{"formula": "Tl2AcCa", "sg": "Fm-3m", "xc": "PBEsol with the coupling to phonons", "Sommerfeld coefficient γ [mJ/(mol K²)]": 14.09}
{"formula": "Hg2NaO2Br", "sg": "P6222", "xc": "r²SCAN", "volume [Å³ per atom]": 20.5}
{"formula": "scandium monogermanide (ScGe)", "sg": "Cmcm", "xc": "r²SCAN", "share of sunlight that a flat surface absorbs [%]": 51, "plasmonic quality −ε1/ε2 at 633 nm": 0.00, "reflectance at 633 nm [%]": 41, "transmittance of daylight through a film 10 nm thick [%]": 31, "contrast of the reflectance between polarisations at 633 nm [points]": 1, "ratio of the second-greatest to the greatest of the three principal plasma energies": 0.53}
{"formula": "Zn2MgN2", "sg": "P-3m1", "xc": "r²SCAN", "electron effective mass [electron masses]": 0.12}
{"formula": "Be2Pt2IrNd", "sg": "Cccm", "xc": "r2SCAN+rVV10", "volume [Å³ per atom]": 15.0}
{"formula": "TlRb3F4", "sg": "Pm-3m", "xc": "r²SCAN", "volume [Å³ per atom]": 22.3}
{"formula": "PdLi2H4", "sg": "P42/mnm", "xc": "r²SCAN", "volume [Å³ per atom]": 9.4}
{"formula": "CdPd3H", "sg": "Pm-3m", "xc": "r²SCAN", "density [g/cm³]": 10.92, "energy above competing phases [meV/atom]": -52, "cohesive energy [eV/atom]": 3.45, "states at Fermi level [per eV per atom]": 0.55}
{"formula": "ZnSr2P2", "sg": "Ibam", "xc": "r²SCAN", "formation energy [eV per atom]": -1.12}
{"formula": "Th2SbTe5", "sg": "Amm2", "xc": "PBEsol", "volume [Å³ per atom]": 30.4}
{"formula": "Ga3PtBa", "sg": "I4mm", "xc": "r2SCAN+rVV10", "magnetic moment [μB per atom]": 0.00}
{"formula": "Na2S2O8", "sg": "P-1", "xc": "r²SCAN", "volume [Å³ per atom]": 12.8, "observed": "volume = 12.66 Å³/atom (150 K, diffraction)"}